Calculated properties

Ga4SnSb2Se in I-42m was studied in HSE06, where its calculated band-gap energy equals 0.67 eV.
Al₂O₄Sr in C2, no. 5 was studied in HSE06, where its calculated band-gap energy equals 5.97 eV. As measured, Al2O4Sr (P21) has a band gap of 6.5 eV.
Within r2SCAN+rVV10, Se₄SnZr in P3̄m1, no. 164 is found to have a calculated band-gap energy of 0.63 eV.
Within DD-r2SCANH, Ho₂MgO₆Ti in P2₁/c, no. 14 (remark: 4f levels left out) is found to have a calculated band-gap energy of 5.82 eV.
Within PBE0, AgAuF₄ in I4/mcm, no. 140 is found to have a calculated band-gap energy of 4.22 eV.
CaSb₄Te₇ in P3̄m1, no. 164 was studied in HSE06, where its calculated band-gap energy equals 0.61 eV.
Within HSE06, Sn₂Te₅ in C2/m, no. 12 is found to have a calculated band-gap energy of 0.77 eV.
Within r²SCAN, HfMoSi in Pnma, no. 62 is found to have a calculated band-gap energy of 0.00 eV.
Ag₂BiO₃ in Pnn2, no. 34 was studied in DD-r2SCANH with spin-orbit coupling, where its calculated band-gap energy equals 1.56 eV. In the lab, Ag2BiO3 (Pnn2) shows an optical gap of 1.25 eV (roughly, at an unstated temperature, by spectroscopic ellipsometry, on a polycrystal).
BKO₈P₂Sr in Cc, no. 9 was studied in HSE06, where its calculated band-gap energy equals 7.25 eV.
AgCuSiTe₄Zn in I4̄, no. 82 was studied in HSE06+D3, where its calculated band-gap energy equals 1.13 eV.
Within PBEsol, antiperovskite AlNTi₃ is found to have a calculated band-gap energy of 0.00 eV.
Within HSE06, F₆MgTi in R3̄, no. 148 is found to have a calculated band-gap energy of 7.16 eV.
Ba6AgO2 in C2/m was studied in HSE06, where its calculated band-gap energy equals 0.00 eV.
In₈O₁₉Ra₈ in Cm, no. 8 was studied in HSE06, where its calculated band-gap energy equals 2.08 eV.
Within r²SCAN, Al₉CaMn₃ in C2/m, no. 12 is found to have a calculated band-gap energy of 0.00 eV.
CuInMg₂S₄ in Pmn2₁, no. 31 was studied in HSE06, where its calculated band-gap energy equals 2.50 eV.
Ba₂Se₄Th in Pbam, no. 55 was studied in HSE06, where its calculated band-gap energy equals 2.83 eV.
Within r²SCAN, Cu₂Rb₂SnTe₄ in Fmm2, no. 42 is found to have a calculated band-gap energy of 0.37 eV.
EuAl2S4 in Cccm was studied in HSE06, where its calculated band-gap energy equals 3.21 eV.
Within evGW0, Ga₂GeMgN₄ in Pmn2₁, no. 31 is found to have a calculated band-gap energy of 4.16 eV.
NdScSe₃ in Pnma, no. 62 was studied in HSE06 (remark: 4f levels left out), where its calculated band-gap energy equals 0.74 eV.
ClH₂LuO₂ in P2₁/m, no. 11 was studied in HSE06, where its calculated band-gap energy equals 6.36 eV.
Ni₄P₄Ti₃ in Immm, no. 71 was studied in r²SCAN, where its calculated band-gap energy equals 0.00 eV.